Simulation summary

Formula	Symmetry	Case	Functional	Remark	Result	experiment
potassium nickel tin oxide (K2Ni2Sn2O7)	P-31m, #162	-	PBE+U	-	magnetic moment 0.31 Bohr magnetons per atom	-
TaHfS2Se2	Pm, #6	-	LDA	-	D(E) averaged from about 0.2 eV below to about 0.2 eV above E_F 0.349 states/eV per atom	-
AlZr3HfYN2	P3m1, #156	-	PBEsol	-	crystallographic density D_x 7.105 g/cc; average nearest-neighbor distance 2.456 Å; unit cell dimension a 3.238 Å; unit cell dimension c 15.34 Å; average Y-site bond length (12 nearest neighbors) 3.337 Å	-
hafnium titanium oxide (HfTi3O8)	Cm, #8	(010)-plane biaxial strain: +2.4%	GFN1-xTB (tight binding)	-	volume per atom 11.6 Å3/atom	-
CuTe2Cl	-	sheet	r2SCAN	-	IP 5.17 eV	-
Ti2Cr2FeSb2	I4/m	-	PBE	-	maximum atom-resolved spin moment 1.640 μ_B	-
Al4TeSe2S	P3m1, #156	in the Ga4TeSe2S lattice	PBE+D3(BJ)	-	average nearest-neighbor distance 2.477 Å; average Al-site bond length (4 nearest neighbors) 2.501 Å	-
Cr4OS3Cl4	Pmm2, #25	-	HSEsol	-	maximum atom-resolved spin moment 3.111 μ_B	-
Ga3Al3N2As4	P3m1	-	MACE-MPA-0 (machine-learned potential)	-	elastic stiffness coefficient c44 31.86 GPa	-
MnZnPd2 intermetallic	Pmmm, #47	-	PET-OMat-S (machine-learned potential)	-	bulk modulus B 133 GPa	-
niobium platinum phosphide (Nb4Pt3P8)	P-4m2, #115	-	PBE	-	enthalpy of formation -0.48 eV per atom	-
neodymium molybdenum telluride (NdMo6Te8)	R-3, #148	-	PET-OMat-S (machine-learned potential)	-	arithmetic mean of the Voigt and Reuss shear moduli 31.23 GPa; E_VRH 79.29 GPa; elastic stiffness coefficient c11 84.24 GPa; elastic stiffness coefficient c12 36.04 GPa; elastic stiffness coefficient c13 32.91 GPa; elastic stiffness coefficient c33 161.4 GPa	-
Co2PtPd intermetallic	Cmmm, #65	uniaxial strain ε = +2% along [001]	PET-OMat-S (machine-learned potential)	-	uniaxial stress (tension positive) 4.745 GPa	-
tantalum tungsten titanium carbide (Ta3WTiC5)	Imm2, #44	-	WC	-	D(E) averaged from about 0.2 eV below to about 0.2 eV above E_F 0.342 states/eV per atom	-
tantalum niobium nitride (TaNb3N4)	Pmm2, #25	-	PBE	-	enthalpy of formation -1.13 eV per atom	-
GeSiO4	Cm	Cm order with 25% unlike pairs	MACE-MPA-0 (machine-learned potential)	-	volume per atom 19.0 Å3/atom	-
CuInO2	Pna21	-	SevenNet-0 (machine-learned potential)	-	volume per atom 17.5 Å3/atom	CuInO2 (R-3m): volume = 13.60 Å³/atom (diffraction)
Zn3S2Se	I-4m2, #119	-	LAK	-	calculated lowest direct band-gap energy E_dir 2.593 eV	-
scandium indium aluminum nitride (ScIn4AlN6)	Cm, #8	-	PET-MAD-S 1.6 (machine-learned potential)	-	bulk modulus B 145 GPa	-
perovskite AlSc3N	-	-	WC	-	D(E) averaged from about 0.2 eV below to about 0.2 eV above E_F 0.459 states/eV per atom	-
lead tin titanium oxide (Pb2SnTiO6)	Pmm2, #25	+1.6% (001) biaxial strain, out-of-plane dimension fixed	PBE	-	calculated lowest direct band-gap energy E_dir 1.772 eV	-
Cu2OSe	P-6m2, #187	pressure: 6 GPa	PBE+D3(BJ)	-	magnetic moment 0.05 Bohr magnetons per atom	-
NiNbGe2Si2	C2, #5	pressure: 5 GPa	PBEsol	-	longest center-to-vertex distance in the Ge coordination polyhedron 2.754 Å; volumetric strain -3.686 %	-
W	Im-3m	-	PBEsol	-	bulk modulus B 324 GPa	bulk modulus = 312 GPa
VNbCN	R3m	-	r2SCAN	-	unit cell dimension a 3.052 Å; unit cell dimension c 14.88 Å; crystallographic density D_x 7.049 g/cc; average nearest-neighbor distance 2.113 Å; minimum first-shell distance around V 2.034 Å; longest center-to-vertex distance in the V coordination polyhedron 2.212 Å	-
strontium bismuth niobium oxide (Sr2BiNbO6)	P4/mmm, #123	-	AM05	doubtful: it includes the strain energy of another functional's geometry	enthalpy of formation -2.37 eV per atom	-
gallium aluminum antimonide (Ga3AlSb4)	R3m, #160	-	PET-OMat-S (machine-learned potential)	-	enthalpy of formation -0.14 eV per atom	-
MnFe2	Cmmm	-	MS2	-	D(E) averaged from about 0.2 eV below to about 0.2 eV above E_F 0.751 states/eV per atom; spin polarisation of the electronic states near the Fermi level 32.08 %; maximum atom-resolved spin moment 2.396 μ_B	-
antifluorite sodium sulphide	Fm-3m, #225	-	HSE03	-	calculated VBM–CBM gap 3.33 eV	-
SrS2	I4/mmm	-	r2SCAN	-	conduction-band effective mass 1.08 m_e	-
RuSr2O2S2	I4/mmm, #139	-	WC	-	magnetic moment 0.26 Bohr magnetons per atom	-
thallium gallium telluride	P4/mmm, #123	-	PET-OMat-S (machine-learned potential)	-	enthalpy of formation -0.09 eV per atom	-